{"formula": "NbSn₂", "sg": "I4/mmm", "xc": "r2SCAN", "lattice constant a [Å]": 3.657, "lattice constant c [Å]": 9.308, "density [g/cm³]": 8.815, "mean distance to the nearest neighbour [Å]": 2.984, "experiment": "NbSn2 (Fddd): density = 8.08 g/cm³"}
{"formula": "Ge₃C", "sg": "R3m", "xc": "HSE06", "calculated band gap [eV]": 0.00}
{"formula": "MgAl₂GeO₆", "sg": "R3", "xc": "SevenNet-l3i5 (machine-learned potential)", "lowest optical phonon at the zone centre (negative if imaginary) [cm⁻¹]": 230.8}
{"formula": "TaWGeSi₃", "sg": "P4mm", "xc": "HSE06", "calculated band gap [eV]": 0.00}
{"formula": "Lu₂AlSn₃O₆", "sg": "C2/m", "xc": "HISS", "calculated band gap [eV]": 0.00}
{"formula": "Pb₂CdSnSe₄", "sg": "R3m", "xc": "r2SCAN", "formation energy [eV/atom]": -0.60}
{"formula": "CdSnSe2", "sg": "P4/mmm", "case": "on the lattice of PbSnSe2", "xc": "MGGAC", "calculated band gap [eV]": 0.00}
{"formula": "AgCu2SbTe4", "sg": "I-42m", "case": "on the lattice of AgCu2AsTe4", "xc": "r2SCAN", "mean distance to the nearest neighbour [Å]": 2.580, "mean distance from the Sb site to its 4 nearest neighbours [Å]": 2.776}
{"formula": "Ta₄CoSi", "sg": "I422", "case": "+0.8% axial strain in the [110] direction", "xc": "r2SCAN+rVV10", "volume [Å³/atom]": 15.6}
{"formula": "WZnAl2", "sg": "I-4m2", "case": "+2% biaxial strain in the (001) plane", "xc": "r2SCAN", "lattice constant a [Å]": 3.777, "lattice constant c [Å]": 8.375, "density [g/cm³]": 8.428, "mean distance to the nearest neighbour [Å]": 2.671, "shortest distance from W to its first shell of neighbours [Å]": 2.671, "longest distance from W to its first shell of neighbours [Å]": 2.820}
{"formula": "Al₇As₃Sb₄", "sg": "R3m", "xc": "r2SCAN", "formation energy [eV/atom]": -0.38}
{"formula": "Cr₃B₄", "sg": "Immm", "xc": "HSE06", "density of states within about 0.2 eV of the Fermi level [states/eV per atom]": 0.367}
{"formula": "NbVRu2", "sg": "P4/mmm", "xc": "PBEsol", "volume [Å³/atom]": 14.4}
{"formula": "BaSiSe3", "sg": "C2/m", "xc": "LDA", "volume [Å³/atom]": 26.7}
{"formula": "AuAg4In3", "sg": "P-6m2", "xc": "PET-OMat-S (machine-learned potential)", "formation energy [eV/atom]": 0.03}
{"formula": "RbK₃SeSO₆", "sg": "P3m1", "xc": "r2SCAN", "electron effective mass [m_e]": 1.86}
{"formula": "BaNiSn₂Ge", "sg": "I4mm", "xc": "r2SCAN", "volume [Å³/atom]": 23.7}
{"formula": "Nb₂Mo₂CN₃", "sg": "P3m1", "xc": "PBEsol", "density of states within about 0.2 eV of the Fermi level [states/eV per atom]": 0.259, "shear modulus (Hill average) [GPa]": 235.4, "Young's modulus (Hill average) [GPa]": 577.2, "elastic constant C11 [GPa]": 606.3, "elastic constant C12 [GPa]": 207.1, "elastic constant C13 [GPa]": 188.4}
{"formula": "AgIn₃P₂Se₂", "sg": "P-4m2", "xc": "SOGGA11-X", "calculated smallest direct gap [eV]": 2.755}
{"formula": "TiNbWRu", "sg": "Pmmm", "xc": "MACE-MPA-0 (machine-learned potential)", "volume [Å³/atom]": 15.9}
{"formula": "MgScGaS₄", "sg": "Imma", "xc": "r2SCAN+rVV10", "calculated band gap [eV]": 0.79}
{"formula": "LaPdO₄", "sg": "P-1", "xc": "optB88-vdW", "density of states within about 0.2 eV of the Fermi level [states/eV per atom]": 0.634}
{"formula": "GeSbSe₃", "sg": "R-3", "xc": "SevenNet-0+D3(BJ) (machine-learned potential)", "remark": "without LO-TO splitting", "highest zone-center phonon [cm-1]": 258}
{"formula": "VMo₃N₄", "sg": "P-6m2", "case": "under +1.2% shear between [0001] and [1-100]", "xc": "HISS", "calculated band gap [eV]": 0.00}
{"formula": "CdGa₄Sb₄Te", "sg": "R3m", "xc": "BLYP+D3", "remark": "doubtful: it includes the strain energy of another functional's geometry", "formation energy [eV/atom]": -0.28}
{"formula": "K₂PtS₂", "sg": "Immm", "xc": "MACE-MPA-0+D3(BJ) (machine-learned potential)", "volume [Å³/atom]": 23.4, "experiment": "volume = 23.82 Å³/atom (diffraction)"}
{"formula": "KMgBN₂", "sg": "I-4m2", "xc": "r2SCAN", "volume [Å³/atom]": 18.4}
{"formula": "RbKSb₂S₄", "sg": "C2", "xc": "PBEsol", "static dielectric constant": 14.7}
{"formula": "layered LiMoO₂", "sg": "R-3m", "case": "at 6 GPa", "xc": "HSE06", "density of states within about 0.2 eV of the Fermi level [states/eV per atom]": 0.178, "mean Fermi velocity [10⁵ m/s]": 8.509}
{"formula": "BaSrLa4Mg2O10", "sg": "I422", "xc": "PBEsol", "mean electronic relative permittivity": 4.571, "long-wavelength refractive index (mean over directions)": 2.138, "birefringence (extraordinary less ordinary index)": -0.103}
{"formula": "Ca4AsSeSCl", "sg": "I-4m2", "xc": "WC", "formation energy [eV/atom]": -1.92}
{"formula": "In₂CdF₄", "sg": "I4/mmm", "case": "(001) biaxial strain, ε = +3.6%", "xc": "r2SCAN+rVV10", "lattice constant a [Å]": 3.977, "lattice constant c [Å]": 14.92, "density [g/cm³]": 5.883, "mean distance to the nearest neighbour [Å]": 2.390, "shortest distance from In to its first shell of neighbours [Å]": 2.412, "longest distance from In to its first shell of neighbours [Å]": 2.412}